Compound & Space group & Method & Remark & E_f [eV per atom] & measured \\
\hline
BeMg2ZnSeTe3 & Amm2 & PBEsol & - & -0.64 & - \\
SrAg3Ga & I4mm, no. 107 & PBEsol & - & -0.22 & - \\
K4H4TeS3 & P1 & rev-vdW-DF2 & doubtful: it includes the strain energy of another functional's geometry & -0.65 & - \\
LiCa2AsO & P4/mmm & HSE06 & - & -1.88 & - \\
vanadium aluminium carbide (V2AlC) & R3m, no. 160 & LDA & doubtful: it includes the strain energy of another functional's geometry & -0.57 & V2AlC (P63/mmc): formation enthalpy = -188 kJ/mol (give or take 0.037, at 298 K, from a reaction's equilibrium temperature) \\
Hf2Pt3Al & R-3m, no. 166 & MACE-MPA-0 (machine-learned potential) & - & -0.94 & - \\
TaWCN & Pm, no. 6 & MACE-MPA-0 (machine-learned potential) & - & -0.43 & - \\
In4PSb3 & P3m1, no. 156 & r2SCAN+SOC & doubtful: it includes the strain energy of another functional's geometry & -0.23 & - \\
TiWMoIr & F-43m, no. 216 & r²SCAN & - & -0.36 & - \\
In2GaAlAs4 & I-4, no. 82 & r²SCAN & - & -0.46 & - \\
K2Li2TiSe4 & C222 & r2SCAN+D3(BJ)+SOC & - & -1.47 & - \\
Ga3Al3P4As2 & P3m1, no. 156 & rMS-RPBEl & - & -0.48 & - \\
Sm2Rh6BC & Fm-3m, no. 225 & PBEsol & - & -0.45 & - \\
HfScZnGa & F-43m, no. 216 & MS-B86bl & - & -0.40 & - \\
Sc4Sb3Se & Pmm2, no. 25 & r2SCAN-L & - & -1.22 & - \\
SrCaPb2TeSe2S & Pm, no. 6 & r²SCAN & - & -1.43 & - \\
rubidium magnesium hydride (RbMgH3) & R-3m, no. 166 & r2SCAN+SOC & - & -0.33 & - \\
InAl3P2As2 & Cmm2, no. 35 & PBEsol & - & -0.42 & - \\
Cu2MnGeSe4 & I-42m & HSE06 & - & -0.54 & - \\
Tl2SeSO5 & P1, no. 1 & r²SCAN & - & -1.00 & - \\
TiIrZnAl & F-43m & PET-OMat-S (machine-learned potential) & - & -0.67 & - \\
HfZr3Zn2In2 & I4mm, no. 107 & r²SCAN & - & -0.32 & - \\
LaMo2Si2C & P4/mmm, no. 123 & r²SCAN & - & -0.53 & - \\
caesium hafnium chloride (Cs2HfCl6) & Fm-3m, no. 225 & PET-MAD-S 1.6 (machine-learned potential) & - & -2.35 & - \\